- hexagonal Li₂O₂ in P6₃/mmc, temperature: 300: Boltzmann equation in the hybrid HSE06 orientationally averaged κ_ph at T = 300 K from the BTE with HSE06 force constants 4.97 W m-1 K-1, lowest directional lattice thermal conductivity at 300 K from the Boltzmann transport equation with HSE06 4.41 W m-1 K-1, max-to-min anisotropy ratio of the phonon thermal conductivity at 300 K from HSE06 BTE calculations 1.19, HSE06-BTE average phonon linewidth normalized by frequency at 300 K 5.26 %, κ_C/(κ_P + κ_C) at 300 K (phonon BTE, HSE06) 12.57 %
- monoclinic Ga₄Fe₃ in C2/m: r2SCAN+DMFT at 600 K with a fixed double counting relative change in resistivity for a tenfold reduction in the assumed scattering rate 3 %, DMFT-calculated S²/ρ in the PM phase at 600 K 0.0 μW/(cm K²), DMFT electronic thermal conductivity κ_e at 600 K 7.04 W m-1 K-1
- Ag2GaAlSe4 in I-4: r²SCAN mean atomic volume 24.7 Å³ per atom
- orthorhombic TiGeO₄ in Cmmm: r2SCAN+U+rVV10 net magnetization 0.00 Bohr magnetons per atom
- CrB-type YGe: r2SCAN, from the optical spectrum free-carrier plasma energy 3.86 eV
- tetragonal Ga₄MnCdS₈ in P-4, temperature: 300, mass of: Cd, mass: 65.4: Boltzmann equation in r2SCAN+rVV10, with Cd's mass set to 65.4 mean relative phonon linewidth at 300 K (BTE, r2SCAN, one element's mass changed) 1.00 %, relative coherence contribution to the lattice thermal conductivity at 300 K (BTE, r2SCAN, one element's mass changed) 1.00 %, r2SCAN BTE 4ph share of heat-carrying phonon scattering at T = 300 K with mass substitution on one element 10.0 %, phonon MFP at 50% κ_L accumulation at 300 K from the r2SCAN BTE with the atomic mass of one element modified 118.0 nm
- CrSbO4 in I41md: HSE calculated band-gap energy 2.70 eV
- monoclinic Al₂Cu₂SeS₃ in C2: phonons at Γ and the response to a field (r2SCAN) AMSET input static dielectric constant ε_0 8.2, effective energy of the polar optical phonons 50 meV
- Ce2Ni3ZnSi4 in P-4m2, (104) surface: r²SCAN surface energy per unit area 1.45 J/m^2
- orthorhombic Li₂GeO₃ in Cmc2₁: HSE mean atomic volume 10.6 Å³ per atom; vs experimental value: volume 10.66 Å³/atom (diffraction)
- orthorhombic Ga₉Mg₂La₃ in Immm: Meep, on r2SCAN ER of the wire-grid polarizer (WGP) at 248 nm 23.0 dB, optical transmission through the wire-grid polarizer (WGP) at 248 nm 52 %
- cubic YB₁₂ in Fm-3m: r2SCAN, from the optical spectrum free-carrier plasma energy 5.36 eV
- tetragonal GaZn₂AgSe₄ in I-42m: HSE smallest vertical energy difference, up to 5 eV, between the electron band and the next band near the conduction band edge in HSE06 1.72 eV
- rhombohedral GeSb₃Se₆ in R3: vdW-DF-cx mean atomic volume 27.3 Å³ per atom
- FeB-type MnB: Meep, on r2SCAN ER of the wire-grid polarizer (WGP) at 248 nm 33.8 dB, optical transmission through the wire-grid polarizer (WGP) at 248 nm 45 %
- tetragonal Al₃MgCa in I-4m2: r²SCAN mean atomic volume 22.2 Å³ per atom